Computed values

Compound; Space group; System; experiment; Method; Calculated smallest direct gap [eV]
phenacite-type Ge3N4; -; -; -; GGA-PBE; 1.867
(11-20) CaHfO2F2 surface; R3m, #160; 7.4-Å-thick slab; -; HSE06@PBE; 5.766
(110) ordered Sn0.25Si0.25Ge0.5 surface; I-42d, #122; H-passivated thin film, t = 4.2 Å; -; HSE06@PBE; 2.611
ordered Sc0.5Al0.5N; R-3m, #166; -; -; BLYP; 2.660
KMgSb; P63mc, #186; -; -; r²SCAN; 1.009
MgZn2S3; Cm; -; -; HSE06@PBE; 3.762
(010) Ga2Te3 surface; Cc, #9; 19.3-Å-thick slab; -; GGA-PBE; 0.934
(100) ThOSe surface; P4/nmm, #129; 4.0-Å-thick slab; bulk ThOSe (P4/nmm): band gap 1.65 eV (single crystal, single-crystal optical absorption); HSE; 3.979
ferroelectric LiNbO3; R3c; -; smallest direct gap 3.8 eV (single crystal, optical absorption); HSE06@PBE; 5.494
(100) ordered MgSe0.4Te0.6 surface; C2/m, #12; 18.3-Å-thick slab; -; PBE0@PBE; 2.549
(110) chalcopyrite AgInTe2 surface; -; 9.1-Å-thick slab; bulk AgInTe2 (I-42d): smallest direct gap 1.12 eV (300 K, absorption); HSE06@PBE; 1.773
CO2; P3221; -; -; HSE06@PBE; 8.774
(100) Cd2ZnTe3 surface; Imm2, #44; 8.9-Å-thick slab; -; HSE06@PBE; 2.233
GaBP2; R3m, #160; -; -; DFT-LDA; 1.312
Pt3SSe5; P31m, #157; two-dimensional crystal, 3L; -; HSE; 0.319
Ge2Si3; C2/m; (110) surface, 7.7 Å film, hydrogen-capped; -; PBE0@PBE; 2.945